According to r²SCAN, Y10Pb4C3 (I4/mmm, #139) has a compression modulus of 75 GPa. According to r²SCAN, CaAl2O4 (monocalcium aluminate) (Cmcm, #63) has an average volume per atom of 9.5 Å^3/atom. Measurements on CaAl2O4 (P21/c) find a volume of 12.76 Å³/atom (diffraction). At the r²SCAN level, Br at an interstitial site in Zr7N8 (P-1, #2) (remark: with the framework broken) shows an interstitial bromine binding energy of -3.91 eV. At the HSE level, CaTaO2N (calcium tantalum oxynitride) (Pna21, #33) shows a computed E_g^dir of 3.11 eV. Measurements on CaTaO2N (perovskite, Pnma) find a band gap of 2.4 eV. According to r2SCAN+rVV10, Tl2Hf(BO3)2 (R-3m, #166) has an average volume per atom of 13.8 Å^3/atom. At the r²SCAN level, the (001) surface of Sc3S4 (C2/m) shows a work function φ of 4.12 eV. At the HSE06+D3 level, Ge(TeO3)2 (P21/c, #14) shows an average volume per atom of 14.5 Å^3/atom. Experiment gives it a volume of 14.81 Å³/atom (293 K, diffraction). At the r²SCAN level, Nb4GaC2 (P63/mmc) shows a compression modulus of 209 GPa. According to r2SCANh, La12Bi3NbO28 (P2/m) (no spin) has a density of 6.82 g/cc. At the r²SCAN level, MgSi16O32 (P2/m, #10) shows a hole polaron level above the VBM of 2.21 eV and a hole self-trapping energy of 0.892 eV. According to r2SCAN+rVV10, Bi2Se2S (Pnma, #62) has a computed band gap E_g of 1.25 eV. At the r²SCAN level, a (112)-oriented GeSiS4 surface (I-4, #82) shows a surface energy per unit area of 0.62 J/m2. According to the study of adsorption in BEEF-vdW (on RPBE's structures), a (101)-oriented Zr4AlSi surface (I422, #97) has a standard deviation σ_BEEF of the binding energy of adsorbed CO of 0.28 eV. At the Boltzmann equation in PET-MAD, on a structure that the potential relaxed and DFT didn't level, Tl2BeGeTe4 (I-42m, #121) (temperature: 300) shows a mean frequency-normalised phonon linewidth at 300 K from MLIP-based Boltzmann transport of 22.62 %. According to r²SCAN, MgCdZn2O4 (I-42m) has an energy of the next band above the CBM at the same k-point, relative to the CBM of 4.43 eV, a minimum energy spacing between the highest and second-highest valence bands near the band edge of 0.04 eV, a m_h* along the lightest direction of 1.31 m0, a hole effective mass in the heaviest direction of 2.13 m0, an energy separation between the VBM and the opposite-spin valence band edge of 0.00 eV and a splitting between the top two valence bands at the VBM of 0.12 eV. According to r²SCAN, the (11-20) surface of Mg2Rh3Bi (P-3m1) has a surface energy per unit area of 1.20 J/m2.